First-principles data

Mn2STe (Pm), -0.75% uniaxial strain along [100] by r2SCAN+rVV10 => hole effective mass mh* harmonically averaged over directions 1.161 m_e, maximum site-projected spin moment 4.071 Bohr magnetons
Ga3AlP4 (Amm2, no. 38), at 6 GPa by rSCAN => hole effective mass mh* harmonically averaged over directions 0.268 m_e
2H-WSe2 (P63/mmc, no. 194) by rVV10 => hole effective mass mh* harmonically averaged over directions 0.888 m_e, GH 33.85 GPa, VRH Young's modulus 83.30 GPa, C11 176.1 GPa, C12 37.75 GPa [lab value: WSe2 (P63/mmc): Young's modulus 258.6 GPa (monolayer); WSe2 (monolayer, P63/mmc): hole mass 0.45 m_e (monolayer, temperature dependence of Shubnikov-de Haas oscillation amplitude)]
SnGe2Se2Te (P3m1, no. 156) by r2SCAN => hole effective mass mh* harmonically averaged over directions 0.112 m_e